Calculated properties

We ran r2SCAN+rVV10 on Hg$_{3}$SiO$_{5}$ (P-1) and found that its volume per atom is 15.6 Å3/atom.
We ran DFT (r2SCAN) on TiTaMoB$_{6}$ (R3m) and found that its volume per atom is 8.8 Å3/atom.
When LuAuIn (P-62m) is calculated with r2SCAN+rVV10, the volume per atom is 21.4 Å3/atom.
When potassium azide (R-3m) is calculated with r2SCAN+rVV10, the volume per atom is 19.7 Å3/atom. In the lab, KN3 (I4/mcm) shows a volume of 16.62 Å³/atom (diffraction).
We ran DFT (r2SCAN) on Ba$_{2}$CaC$_{6}$O$_{6}$N$_{6}$ (R-3) and found that its volume per atom is 12.4 Å3/atom. When it is measured, the volume is 12.32 Å³/atom (153 K, diffraction).
When Ac2RuGa (Amm2) is calculated with r2SCAN+rVV10, the volume per atom is 27.8 Å3/atom.
When Ca$_{6}$GaAsO$_{2}$ (Fm-3m) is calculated with DFT (r2SCAN), the volume per atom is 21.0 Å3/atom.
When Cs2ThI6 (Fm-3m) is calculated with r2SCAN+rVV10, the volume per atom is 47.3 Å3/atom.
When CsNaRu3As3 (P4mm) is calculated with DFT (PBEsol), the volume per atom is 22.3 Å3/atom.
We ran r2SCAN+rVV10 on MnClF (P4/mmm) and found that its volume per atom is 17.7 Å3/atom.
We ran DFT (r2SCAN) on caesium tetrachlorogallate (Pnma) and found that its volume per atom is 33.3 Å3/atom. In experiments on it, the volume is 32.73 Å³/atom (diffraction).
We ran DFT (r2SCAN) on Tb2Mg3Ni3 (Cm) and found that its volume per atom is 19.1 Å3/atom.
We ran DFT (r2SCAN) on BaCaPd (P4/nmm) and found that its volume per atom is 33.1 Å3/atom.
We ran DFT (r2SCAN) on LaIr$_{2}$P (P6$_{2}$22) and found that its volume per atom is 18.8 Å3/atom.
We ran r2SCAN+rVV10 on RbScS$_{2}$ (R-3m) and found that its volume per atom is 24.0 Å3/atom. In the lab, it shows a volume of 23.98 Å³/atom (293 K, diffraction).
When Eu2TeF2 (I4/mmm) is calculated with BEEF-vdW, the volume per atom is 23.5 Å3/atom.
When Na3LiMo2O8 (R-3m) is calculated with DFT (r2SCAN), the volume per atom is 12.7 Å3/atom.
When CsCd$_{4}$P$_{3}$ (P4/mmm) is calculated with r2SCAN+rVV10, the volume per atom is 25.7 Å3/atom.
We ran r2SCAN+rVV10 on half-Heusler TiPtSn and found that its volume per atom is 19.6 Å3/atom. Experimentally, it has a volume of 19.48 Å³/atom (diffraction).
We ran r2SCAN+rVV10 on LiCuIn$_{2}$Se$_{4}$ (I-4) and found that its volume per atom is 24.9 Å3/atom.
When CaPdF$_{4}$ (I4/mcm) is calculated with DFT (r2SCAN), the volume per atom is 13.4 Å3/atom.
We ran DFT (r2SCAN) on MgZnF4 (Cmmm) and found that its volume per atom is 11.2 Å3/atom.
We ran r2SCAN+rVV10 on Hg$_{2}$BeF$_{6}$ (C2/c) and found that its volume per atom is 11.9 Å3/atom.
When Mg$_{2}$Ir$_{5}$B$_{2}$Sb (P4/mbm) is calculated with DFT (PBEsol), the volume per atom is 13.7 Å3/atom.